First-principles data

According to HSE06, Ba2SrMn2O8 (R-3m) (+0.75% biaxial strain in the (0001) plane) has a lowest q = 0 optical phonon frequency ν_opt (minus sign if imaginary) of -49.71 cm-1.

According to PBEsol, CaLa2Hg3 (P4/mmm) has a lowest q = 0 optical phonon frequency ν_opt (minus sign if imaginary) of 43.76 cm-1.

At the HSE06 level, tetragonal BaRh2GaAs (I4mm, no. 107) shows a lowest q = 0 optical phonon frequency ν_opt (minus sign if imaginary) of 89.21 cm-1.

At the PET-MAD-S 1.6 (machine-learned potential) level, orthorhombic VMo2NbC4 (Cmmm, no. 65) shows a lowest q = 0 optical phonon frequency ν_opt (minus sign if imaginary) of -136.1 cm-1.

At the PET-OMat-S (machine-learned potential) level, rhombohedral YSc2AlN4 (R-3m, no. 166) (+0.8% biaxial strain in the (10-10) plane) shows a lowest q = 0 optical phonon frequency ν_opt (minus sign if imaginary) of 121.8 cm-1.

At the PBEsol level, trigonal In2CF2 (P-3m1, no. 164) shows a lowest q = 0 optical phonon frequency ν_opt (minus sign if imaginary) of 112.8 cm-1.

At the HSE06 level, Heusler Co2MnGa (Fm-3m, no. 225) (+4.5% uniaxial strain along [111]) (remark: doubtful) shows a lowest q = 0 optical phonon frequency ν_opt (minus sign if imaginary) of 144.6 cm-1.

According to PET-OMat-S (machine-learned potential), orthorhombic SrAl2Te4 (Cccm, no. 66) has a lowest q = 0 optical phonon frequency ν_opt (minus sign if imaginary) of 31.66 cm-1, a mean phonon thermal conductivity κph at a temperature of 300 K of 1.115 W/m-K and an isotropic average of the lattice thermal conductivity tensor at 300 K in the absence of isotopic disorder of 1.123 W/m-K.

At the r2SCAN level, β-Ge3N4 (P63/m) (-3% biaxial strain in the (10-10) plane) shows a lowest q = 0 optical phonon frequency ν_opt (minus sign if imaginary) of 111.5 cm-1, a mean clamped-ion dielectric constant of 4.680 and a directionally averaged long-wavelength refractive index of 2.163. In experiments on unstrained Ge3N4 (Fd-3m), the refractive index is 2.4 (Brillouin scattering combined with laser ultrasonics).

According to PBEsol, Sr2AgMg (Amm2) has a lowest q = 0 optical phonon frequency ν_opt (minus sign if imaginary) of 69.60 cm-1.

According to HISS, trigonal FrRbAg2Te2 (P-3m1, no. 164) (+2.25% shear strain between [11-20] and [1-100]) has a lowest q = 0 optical phonon frequency ν_opt (minus sign if imaginary) of 33.42 cm-1.

At the PET-OMat-S (machine-learned potential) level, tetragonal IrGe2 (I4/mcm, no. 140) shows a lowest q = 0 optical phonon frequency ν_opt (minus sign if imaginary) of 54.39 cm-1.

According to HSE06, orthorhombic MoPt2 (Immm, no. 71) (+0.8% biaxial strain in the (100) plane) has a lowest q = 0 optical phonon frequency ν_opt (minus sign if imaginary) of 109.3 cm-1.

According to HSE06+D3, trigonal AlSCl (P3m1, no. 156) (+1.5% uniaxial strain along [1-100]) has a lowest q = 0 optical phonon frequency ν_opt (minus sign if imaginary) of 79.87 cm-1.

At the r2SCAN level, trigonal NiRu3Cu8 (P-3m1, no. 164) (on the lattice of Co3NiCu8) shows a lowest q = 0 optical phonon frequency ν_opt (minus sign if imaginary) of 108.6 cm-1.

According to PET-OMat-S (machine-learned potential), M'-type gadolinium orthotantalate has a lowest q = 0 optical phonon frequency ν_opt (minus sign if imaginary) of 97.62 cm-1.

According to PET-OMAD-S (machine-learned potential), trigonal Sc3In2YN6 (P-3m1, no. 164) has a lowest q = 0 optical phonon frequency ν_opt (minus sign if imaginary) of 76.63 cm-1, a mean phonon thermal conductivity κph at a temperature of 300 K of 8.914 W/m-K, a 300 K lattice thermal conductivity (LTC) transverse to the c axis of 9.762 W/m-K, a lattice thermal conductivity parallel to c (300 K) of 7.218 W/m-K and an isotropic average of the lattice thermal conductivity tensor at 300 K in the absence of isotopic disorder of 8.919 W/m-K.

At the PBEsol level, orthorhombic AgC2N3 (silver(I) dicyanamide) (Pnma, no. 62) (-3% uniaxial strain along [001]) shows a lowest q = 0 optical phonon frequency ν_opt (minus sign if imaginary) of -29.10 cm-1, a mean clamped-ion dielectric constant of 3.691 and a directionally averaged long-wavelength refractive index of 1.921.

At the r2SCAN level, tetragonal Al5As4Sb (I-4, no. 82) (+0.8% uniaxial strain along [001]) shows a lowest q = 0 optical phonon frequency ν_opt (minus sign if imaginary) of 106.1 cm-1, a mean phonon thermal conductivity κph at a temperature of 300 K of 49.51 W/m-K, a 300 K lattice thermal conductivity (LTC) transverse to the c axis of 49.52 W/m-K, a lattice thermal conductivity parallel to c (300 K) of 49.49 W/m-K and an isotropic average of the lattice thermal conductivity tensor at 300 K in the absence of isotopic disorder of 50.22 W/m-K.

According to rVV10, monoclinic BClBrI (P2_1/m, no. 11) (at 2 GPa) has a lowest q = 0 optical phonon frequency ν_opt (minus sign if imaginary) of 35.44 cm-1.

According to HSE06, hexagonal Hf2S (dihafnium sulfide) (P6_3/mmc, no. 194) (-1.2% biaxial strain in the (10-10) plane) has a lowest q = 0 optical phonon frequency ν_opt (minus sign if imaginary) of 82.30 cm-1.

At the HSE06 level, tetragonal BaMgPtGe2 (I-4m2, no. 119) shows a lowest q = 0 optical phonon frequency ν_opt (minus sign if imaginary) of 60.72 cm-1.

At the r2SCAN level, rhombohedral VRuCoSi3 (R3m, no. 160) (+1% biaxial strain in the (0001) plane) shows a lowest q = 0 optical phonon frequency ν_opt (minus sign if imaginary) of 151.0 cm-1.

At the PBEsol level, cubic CoRu7 (Fm-3m, no. 225) shows a lowest q = 0 optical phonon frequency ν_opt (minus sign if imaginary) of 114.7 cm-1.

According to BEEF-vdW, Pt5Au (P4/mmm) (+2.4% biaxial strain in the (001) plane) has a lowest q = 0 optical phonon frequency ν_opt (minus sign if imaginary) of 46.97 cm-1.

According to PET-MAD-S 1.6 (machine-learned potential), trigonal Mo2IrAl9 (P312, no. 149) has a lowest q = 0 optical phonon frequency ν_opt (minus sign if imaginary) of 99.21 cm-1.

According to PBEsol, rhombohedral Ge9C (R3m, no. 160) (-0.8% uniaxial strain along [0001]) has a lowest q = 0 optical phonon frequency ν_opt (minus sign if imaginary) of 46.13 cm-1.

According to MACE-MPA-0 (machine-learned potential), hexagonal CuCNO (P6_3mc, no. 186) has a lowest q = 0 optical phonon frequency ν_opt (minus sign if imaginary) of -149.8 cm-1.

According to r2SCAN, D019 Fe3Sn (+1.8% shear strain between [11-20] and [0001]) has a lowest q = 0 optical phonon frequency ν_opt (minus sign if imaginary) of 100.9 cm-1.

At the r2SCAN+D3(BJ) level, tetragonal NaMg2AlS4 (I-42m, no. 121) (+1.2% biaxial strain in the (100) plane) shows a lowest q = 0 optical phonon frequency ν_opt (minus sign if imaginary) of 115.0 cm-1, a mean clamped-ion dielectric constant of 3.748 and a directionally averaged long-wavelength refractive index of 1.936.

According to PBEsol, cubic ScRhZn4 (F-43m, no. 216) (+1.2% uniaxial strain along [001]) has a lowest q = 0 optical phonon frequency ν_opt (minus sign if imaginary) of 91.53 cm-1.

At the HSE06 level, LiZnNO4 (I-4) shows a lowest q = 0 optical phonon frequency ν_opt (minus sign if imaginary) of 149.1 cm-1.